Within r2SCAN meta-GGA, Hf5Si4 (space group P41212) is found to have a volume per atom of 17.7 Å^3/atom.
Mg31Ru32SnP32 (space group Cm) was studied in r2SCAN meta-GGA, where its volume per atom equals 14.6 Å^3/atom.
MnP-type PdSi (space group Pnma) was studied in DFT (PBEsol), where its volume per atom equals 14.5 Å^3/atom. Experimentally, it has a volume of 14.65 Å³/atom (diffraction).
Al8Sb7P (space group F-43m) was studied in HSE06 hybrid DFT, where its volume per atom equals 28.1 Å^3/atom.
Within r²SCAN+D4, GeSb4S7 (space group P-3m1) is found to have a volume per atom of 23.7 Å^3/atom.
orthorhombic PbZrO3 was studied in BEEF-vdW, where its volume per atom equals 14.8 Å^3/atom. Experiment gives PbZrO3 (Pbam) a volume of 14.25 Å³/atom (300 K, diffraction).
TaSiAs (space group P4/nmm) was studied in r²SCAN+rVV10, where its volume per atom equals 16.0 Å^3/atom. Experimentally, TaSiAs (P4/nmm) has a volume of 16.03 Å³/atom (diffraction).
CaLaMgSbO6 (space group Pc) was studied in HSE06 hybrid DFT, where its volume per atom equals 12.3 Å^3/atom.